Computed values

Experiment gives Ar (Fm-3m) an optical gap of 12.06 eV (n=1 exciton in vacuum-ultraviolet absorption).
Q: What does LDA give for fcc Ar [Fm-3m]?
A: The theoretical bandgap is 8.1 eV.

Q: What does HSE06 give for Ir2CoNiSi2 [P3m1]?
A: The theoretical bandgap is 0.0 eV.

Q: What does r²SCAN+D3(BJ) give for AlGaTe2 [Cm] (-3% biaxial strain in the (001) plane)?
A: The theoretical bandgap is 1.2 eV.

Task: estimate the HSE06 result for Ca$_{5}$Pt$_{2}$Sn [I4/mcm].
Answer: theoretical bandgap 0.0 eV

Task: estimate the M06-SX result for SrSn$_{3}$Ti$_{4}$O$_{12}$ [Amm2] (-0.5% [010] uniaxial strain).
Answer: theoretical bandgap 2.8 eV

Task: estimate the HSEsol result for HfGeO4 [P21/c].
Answer: theoretical bandgap 4.3 eV

Task: estimate the HSE06 result for VS [I4$_{1}$md] (keeping the NbS lattice).
Answer: theoretical bandgap 0.0 eV

Q: What does HSE06 give for Ni$_{2}$BiSbO$_{8}$ [Imm2] (remark: doubtful)?
A: The theoretical bandgap is 1.9 eV.